HSEsol predicts that Mg3Cd8SnTe12 (space group P1) has a mean atomic volume of 34.5 Å^3/atom.
r²SCAN gives triclinic Mo2KSbO8 (space group P-1) a mean atomic volume of 15.5 Å^3/atom.
r²SCAN predicts that cubic SnRu (space group Pm-3m) has a mean atomic volume of 16.5 Å^3/atom.
HSE06 gives orthorhombic Ti2Ra3O7 (space group Fmm2) a mean atomic volume of 15.4 Å^3/atom.
r²SCAN gives Si7C (space group P-43m) a mean atomic volume of 17.3 Å^3/atom.
r²SCAN gives La6PtAg5 (space group Cmmm) a mean atomic volume of 27.1 Å^3/atom.
r²SCAN predicts that monoclinic Mo8Hf24C32N (space group Cm) (non-spin-polarized) has a mean atomic volume of 11.9 Å^3/atom.
r²SCAN gives Mn3GaC (space group Pm-3m) a mean atomic volume of 12.6 Å^3/atom. In the lab, it shows a volume of 11.83 Å³/atom (diffraction).